2H-tungsten(IV) selenide, neutral W-site vacancy (V_W), under +0.5% of biaxial strain in the (0001) plane, 24-atom cell by LDA (remark: doubtful: the moment doesn't fit the electron count, so bands are partly filled on this k-mesh) -> total spin moment per cell 0.653 μB, largest local spin magnetic moment μ_spin 0.117 μB
In₂GaAl₂As₅ (Cm), (0 1 0) surface plane, 8.4 Å film by PBEsol -> electron affinity 3.98 eV
zinc-blende GaSb (F-43m), (110) surface, 11.0 Å film by revPBE -> electron affinity 3.94 eV [measured: electron affinity = 4.06 eV (single crystal, (110) face, photoelectric threshold minus gap)]
rutile-type calcium dibromide, neutral Ca-site vacancy (V_Ca), 24-atom cell, Br-rich by r2SCAN -> E_f 2.07 eV
YNbSe₄ (P2/m) by optB88-vdW -> electronic density of states near the Fermi level (within about 0.4 eV) 0.247 states/eV per atom
caesium triiodide (Pnma), (0 0 1) surface plane, 10.1 Å film by HSE06 -> theoretical E_gap 2.72 eV [measured: bulk CsI3 (Pnma): band gap = 1.79 eV (single crystal)]
NiCoAl₄ (I422) by r2SCAN -> electronic density of states near the Fermi level (within about 0.4 eV) 0.443 states/eV per atom
chloromagnesite (anhydrous magnesium chloride), nanosheet, 1 layer by LDA (remark: doubtful: it includes the strain energy of another functional's geometry) -> ΔH_f -2.07 eV atom⁻¹
Mg₂SnGeO₆ (R3), neutral Mg-site vacancy (V_Mg) (site 1 of 2), 40-atom cell by RPBE -> total spin moment per cell 2 μB, largest local spin magnetic moment μ_spin 0.195 μB
YNbC2 (R-3m) by PBE -> electronic density of states near the Fermi level (within about 0.4 eV) 0.195 states/eV per atom
PtPd₂ (P3̄m1) by PBEsol -> a-axis length 2.744 Å, lattice parameter c 6.745 Å
TiIrO₄ (Cmmm) by PBEsol -> electronic density of states near the Fermi level (within about 0.2 eV) 0.370 states/eV per atom